Computed values

Crystal; Symmetry; Case; Method; Remark; Result; experiment
zinc-blende AlP; F-43m; +3.6% uniaxial strain along [111], other dimensions held; PET-OMat-S+D3(BJ) (machine-learned potential); -; "elastic strain energy 13.26 meV atom⁻¹; stress along the uniaxial loading direction (positive for tension) 5.794 GPa"; -
MgTi2O4; Fd-3m; +2% uniaxial strain along [001], other dimensions held; PBEsol; -; lowest ω_opt(Γ) (< 0 if imaginary) 172.3 cm^-1; -
CsInTe2; #5; -; PBEsol; -; volume per atom 49 Å^3/atom; CsInTe2 (C2/c): volume 42.56 Å³/atom (293 K, diffraction)
elemental sulfur; #154; [1-100], [11-20] shear strain component = +3.6%; r2SCAN+D3(BJ); -; calculated lowest direct bandgap 2.334 eV; -
cobalt phosphosulphide; #31; +2% strain along the [100] axis, no transverse cell relaxation; optB88-vdW; -; "elastic strain energy 4.300 meV atom⁻¹; stress along the uniaxial loading direction (positive for tension) 5.132 GPa"; -
TaPtSi; P63mc; -; PET-OMat-S (machine-learned potential); -; heat of formation -0.5 eV per atom; -
IrAuSn4; #123; -; LDA; -; density of states N(E) averaged over approximately EF ± 0.4 eV 0.443 states/eV per atom; -
PbVAsO6; P312; -; PET-OMat-S (machine-learned potential); -; volume per atom 13 Å^3/atom; -
In4NAs3; Amm2; on the lattice of In4NP3; LDA; -; density of states N(E) averaged over approximately EF ± 0.2 eV 0.153 states/eV per atom; -
Y2SSe2; Immm; -; PET-OMAD-S (machine-learned potential); -; bulk modulus B 51 GPa; -
MgTl2O2; R-3m; -; r2SCAN+D3(BJ); -; "mass density 9.292 g/cm3; mean NN distance 2.305 Å; a 3.235 Å; unit-cell parameter c 27.50 Å; average distance from the Mg site to its 6 nearest neighbors 2.170 Å"; -
YMn2Si2; #139; -; HSE06; doubtful; heat of formation -0.6 eV per atom; -
LiNbRhIn; F-43m; -; WC; -; calculated lowest direct bandgap 0.943 eV; -
W2IrRu; #65; -; PET-OMAD-S (machine-learned potential); -; "Hill-averaged shear modulus GH 148.8 GPa; modulus of elasticity (Hill average) 386.6 GPa; νH 0.299; polycrystalline longitudinal sound velocity 5.263 km/s; aggregate shear-wave velocity VS 2.817 km/s; Debye temperature ΘD from the average sound velocity 382.9 K"; -
Ga5N2P3; #44; -; HSE06; -; calculated lowest direct bandgap 0.909 eV; -
Cs2RbSbF6; #225; -; HSE06; -; calculated lowest direct bandgap 5.270 eV; -
BeZn3SeTe3; Cm; -; r2SCAN; -; "a 15.40 Å; unit-cell parameter b 4.162 Å; unit-cell parameter c 7.199 Å; mass density 5.413 g/cm3; mean NN distance 2.475 Å; angle between the a and c axes of the conventional cell 117.5 degrees"; -
SrPb2SnTe4; #10; -; HSE06; -; calculated band gap 1.0 eV; -
Zn3CdSb8; P1; -; HSE06; -; "frequency of the highest optical mode at Γ in the computed cell 201.1 cm^-1; ΔH_mix relative to ZnSb2 (Pna21) and CdSb2 (Pna21) 5.099 meV atom⁻¹"; -
Sr2ScNbO6; #225; cell parameters taken from Sr2AlNbO6; r2SCAN; -; "lowest ω_opt(Γ) (< 0 if imaginary) -200.9 cm^-1; average electronic part of the relative permittivity 4.503; isotropically averaged refractive index n(λ → ∞) 2.122; Δn (ne − no) 0.000"; -
Li3PTe4; P-43m; -; DD-r2SCANH; -; calculated lowest direct bandgap 2.799 eV; -
NaScOsH6; #216; -; HSE06; -; "calculated lowest direct bandgap 4.095 eV; mh* (harmonic average over directions) 4.463 m_0; Hill-averaged shear modulus GH 53.67 GPa; modulus of elasticity (Hill average) 132.1 GPa; c11 159.8 GPa; c12 42.45 GPa"; -
ordered Mg0.75Hg0.25Te; #215; -; SCAN0; -; calculated lowest direct bandgap 2.667 eV; -
Cs3RbNa2Sb2; P3m1; -; PBEsol; -; "c33 16.60 GPa; c44 7.71 GPa; νH 0.241; polycrystalline longitudinal sound velocity 2.444 km/s; aggregate shear-wave velocity VS 1.427 km/s; Debye temperature ΘD from the average sound velocity 134.7 K"; -
VIr; #11; cell parameters taken from NbIr; PBEsol; -; calculated band gap 0.0 eV; -
ordered CuGaSe0.5Te1.5; #5; (001) plane strained biaxially by -3.6%; r2SCAN+SOC; -; "elastic strain energy 21.16 meV atom⁻¹; mean in-plane stress (negative in compression) -3.724 GPa"; -
ordered Ga0.2Al0.8As; #44; -; PET-MAD-S 1.6 (machine-learned potential); -; "Hill-averaged shear modulus GH 39.88 GPa; modulus of elasticity (Hill average) 99.91 GPa; νH 0.252; empirically predicted hardness HV 6.023 GPa; polycrystalline longitudinal sound velocity 5.485 km/s; aggregate shear-wave velocity VS 3.156 km/s"; -
Lu3GeS2; P-3m1; -; PET-OMAD-S (machine-learned potential); without LO-TO splitting; highest Γ-point phonon frequency 274 cm^-1; -
InAu2AsTe4; #1; -; HSE06; -; calculated lowest direct bandgap 0.922 eV; -
Y3Ru2Ni; #123; -; PET-OMat-S (machine-learned potential); -; lowest ω_opt(Γ) (< 0 if imaginary) 62.58 cm^-1; -
Cd2HgZn3S6; #156; (10-10) plane strained biaxially by -2%; Stillinger-Weber (force field); -; "elastic strain energy 8.306 meV atom⁻¹; mean in-plane stress (negative in compression) -3.059 GPa"; -
K3Ag3BiP; #160; -; PBEsol; -; heat of formation -0.3 eV per atom; -